Simulation summary

With B3PW91, we obtain for CsVBr6 [F-43m, cubic] a computed E_g of 1.72 eV.
With hybrid DFT (HSE06), we obtain for NaAg3HfS4 [P-43m, cubic] a computed E_g of 2.49 eV.
Calculations on Hf2Mo2C3 [R-3m, rhombohedral] with hybrid DFT (HSE06) yield a computed E_g of 0.00 eV.
With vdW-DF-cx, we obtain for Th3P4-type Hf3N4 (uniaxial strain ∥ [111]: -2.4%) a computed E_g of 0.92 eV. Measurements on unstrained Hf3N4 (I-43d) find a band gap of 1.8 eV (at an unstated temperature, by x-ray absorption and emission).
Calculations on bcc Cu (P = 2 GPa) with hybrid DFT (HSE06) yield a computed E_g of 0.00 eV. As measured, Cu (Fm-3m) at ambient pressure has a band gap of 0 eV (a metal, no gap).
Calculations on GePb8C3 [P3m1, trigonal] with HSEsol yield a computed E_g of 0.00 eV.
Calculations on In5Ga2Sb7 [R3m, rhombohedral] with hybrid DFT (HSE06) yield a computed E_g of 0.16 eV.
With HSE06+D3(BJ), we obtain for C8H8Br4 [P2_1/c, monoclinic] (P = 1 GPa) a computed E_g of 4.48 eV.
Calculations on MoSeTe [Cm] (-1.5% biaxial strain in the (100) plane) with HSE06@PBE yield a computed E_g of 1.19 eV.
Calculations on M'-YTaO4 (sheared by +2.4% between the [010] and [001] axes) with hybrid DFT (HSE06) yield a computed E_g of 5.76 eV. Measurements on YTaO4 (P2/c) find an optical gap of 5.1 eV (at an unstated temperature, from absorption and luminescence, on a powder).
Calculations on HfMo2S8 [C2/m, monoclinic] with r2SCAN+rVV10 yield a computed E_g of 0.00 eV.
Calculations on Na3TaF8 [C2/c] with hybrid DFT (HSE06) yield a computed E_g of 7.12 eV.